| crystal | symmetry | system | measured | functional | remark | result |
|---|---|---|---|---|---|---|
| TlNiO2F2 | P21/m | - | - | PBE+U | - | ΔEf -1.43 eV atom⁻¹ |
| CSTa2 | R-3m | biaxially strained by -3.6% in the (10-10) plane | - | PBEsol | - | lowest ω_opt(Γ) (< 0 if imaginary) 159.5 cm^-1 |
| NbN | Fm-3m | - | - | SevenNet-0 (machine-learned potential) | without LO-TO splitting | ω_max(Γ) 412 cm^-1 |
| MgMnSSe | Pmm2 | - | - | PBE | not the ground state | volume per atom 24.3 A^3/atom |
| Cl6SiZn | P-3 | - | - | PBEsol+D3(BJ) | doubtful: it includes the strain energy of another functional's geometry | total energy with respect to the R-3-ordered phase 2.958 meV/atom |
| TaNbCN | P4/mmm | +1.2% biaxial strain in the (001) plane | - | PBE | - | volume per atom 11.2 A^3/atom |
| LaY | P-6m2 | P = 4 GPa | - | PBE | - | volume per atom 31.5 A^3/atom |
| rock-salt indium(III) nitride | Fm-3m | - | InN (F-43m): highest zone-centre phonon 457 cm⁻¹ (film, Raman scattering) | PBEsol | without LO-TO splitting | ω_max(Γ) 278 cm^-1 |
| hexagonal close-packed iridium | - | - | - | RPBE | - | lowest ω_opt(Γ) (< 0 if imaginary) 106.5 cm^-1 |
| marcasite-type RuP2 | Pnnm | +1.5% biaxial strain in the (100) plane | - | PBEsol | - | ΔE vs. the undeformed cell 7.407 meV/atom; average in-plane stress (tensile positive) 5.533 GPa |
| Si6TaW2 | C2/m | - | - | PET-OMat-S (machine-learned potential) | - | G_VRH 150.5 GPa; Hill Young's modulus EH 361.6 GPa |
| CoGe3Ni3Si | Pm | - | - | PBEsol | - | electronic DOS in a window of about ±0.2 eV centered on the Fermi energy 0.297 states/eV per atom |
| rhombohedral bismuth triselenide | R-3m | - | volume 28.38 Å³/atom (diffraction) | PBE+D3(BJ) | - | volume per atom 28.1 A^3/atom |
| FPW | P-6m2 | P = 1 GPa | - | LDA | - | volume per atom 14.0 A^3/atom |
| BaMnSb2 | I4/mmm | P = 3 GPa | - | PBEsol | - | total magnetic moment per atom 0.00 Bohr magnetons per atom |
| V2TaNbO8 | Imm2 | spins alternating (001) planes | - | PBEsol | - | volume per atom 10.8 A^3/atom |